First-principles data

compound, symmetry, system, method, remark, result, experimental value
cubic perovskite CdCsF₃, -, "+2% [110] uniaxial strain, lateral dimensions fixed", PBE0@PBE, -, calculated energy gap 6.1 eV, -
tetragonal Fe, I4/mmm, +1.6% uniaxial deformation along [100], SevenNet-0 (machine-learned potential), -, volume 11 Å³/atom, "unstrained Fe (Im-3m): volume 11.64 Å³/atom (10 K, diffraction)"
AlBN2, P-6m2, at 1.5 GPa, hybrid DFT (HSE06), -, calculated energy gap 3.4 eV, -
monoclinic Fe₅Ni₃Pt₂, P2/m, pressure: 8 GPa, DFT (r2SCAN), -, calculated energy gap 0.0 eV, -
trigonal In₂S₂Se, P3̄m1, -, PBE+D3(BJ), doubtful, volume 27 Å³/atom, -
Al4P2AsSb, P-42m, -, DFT (PBEsol), -, hole effective mass (harmonic mean over directions) 0.253 m_e; shear modulus (VRH average) 38.64 GPa; Hill-averaged Young's modulus 98.49 GPa; elastic stiffness constant C11 108.3 GPa; elastic stiffness constant C12 55.35 GPa, -
orthorhombic Bi₂La, Cmce, +2% isotropic strain within the (010) plane, DFT (PBEsol), -, calculated energy gap 0.0 eV, -
orthorhombic Ag₆SbSn, Pmm2, +2% isotropic strain within the (001) plane, DFT (PBEsol), -, electronic DOS in a window of about ±0.2 eV centered on the Fermi energy 0.252 states/eV per atom; average in-plane stress (tensile positive) 2.259 GPa, -
orthorhombic NbO₆Sb₂, Pbca, -, DFT (r2SCAN), -, volume 14 Å³/atom, -
rhombohedral AlIn₆P₃Sb₄, R3m, -, PET-OMat-S (machine-learned potential), -, shear modulus (VRH average) 22.03 GPa; Hill-averaged Young's modulus 56.69 GPa; elastic stiffness constant C11 77.50 GPa; elastic stiffness constant C12 28.72 GPa; elastic stiffness constant C13 24.59 GPa; elastic stiffness constant C33 87.78 GPa, -
monoclinic GeSc₂Se₂Te₂, C2, C2 ordered phase, PET-OMAD-S (machine-learned potential), -, volume 26 Å³/atom, -
monoclinic Cd₅HgSe₃Te₃, Cm, +0.5% uniaxial deformation along [100], DFT (PBEsol), -, E_strain 0.060 meV per atom; stress along the uniaxial loading direction (positive for tension) 0.171 GPa, -
cubic AlLaNbO₆Pb, F4̄3m, -, DFT (r2SCAN), -, cell parameter a 7.848 Å; ρ_calc 7.721 g/cm³; mean nearest-neighbour distance 2.088 Å; shortest center-to-vertex distance in the Al coordination polyhedron 1.900 Å; first-shell Al bond distance (max.) 1.900 Å, -
β-tin Si, -, +2% isotropic strain within the (001) plane, DFT (PBEsol), -, electronic DOS in a window of about ±0.2 eV centered on the Fermi energy 0.365 states/eV per atom; avg. Fermi velocity vF 12.63 10⁵ m/s; E_strain 6.902 meV per atom; average in-plane stress (tensile positive) 3.994 GPa, -
orthorhombic Ge₆NbTa₂, C222, -, rSCAN, -, volume 16 Å³/atom, -
rock-salt ClCs, -, -2% uniaxial deformation along [110], DFT (PBEsol), without LO-TO splitting, highest optical phonon frequency at Γ 102 cm-1, "ClCs (Pm-3m): highest zone-centre phonon 101 cm⁻¹ (film, far-infrared transmission)"